Computed values

Q: What does mBJ give for Hf2ZrTiS8 (P-42m) (at 5 GPa)?
A: The calculated minimum direct band gap is 1.209 eV.

Task: estimate the MACE-MPA-0 (machine-learned potential) result for KBiPb2O6 (No. 121).
Answer: heat of formation -1.14 eV/atom

Task: estimate the PBE result for HfC (No. 186) (-1.5% (0001) biaxial strain, out-of-plane dimension fixed).
Answer: E_strained − E_unstrained 9.068 meV/atom and half-trace of the in-plane stress tensor (compression negative) -6.275 GPa

Task: estimate the PBE result for Fe (Fm-3m) (remark: doubtful).
Answer: average volume per atom 10.5 Å³/atom
When it is measured, the volume is 11.58 Å³/atom (diffraction).

Q: What does PBE give for Fe2Co2PtNi (Amm2) (-2% biaxial strain in the (001) plane)?
A: The average volume per atom is 12.1 Å³/atom.

Task: estimate the vdW-DF result for Cu3BrI2 (No. 9).
Answer: average volume per atom 28.3 Å³/atom

Task: estimate the PBE result for Sr2PtTeO6 (I4/m) (remark: doubtful: the gap is so narrow that the bands may be crossed or inverted).
Answer: calculated minimum direct band gap 0.165 eV

Task: estimate the r2SCAN result for PdHgP4 (Pc).
Answer: me* 0.46 m_0